crystal; space group; experiment; theory; bulk modulus [GPa]
BaLa6ThAs7O; P4/mmm; -; r²SCAN+rVV10; 74
AlBMo MAB phase; Cmcm, no. 63; bulk modulus 232.9 GPa (layered orthorhombic AlBMo, ceramic, 300 K, resonant ultrasound spectroscopy); r2SCAN; 225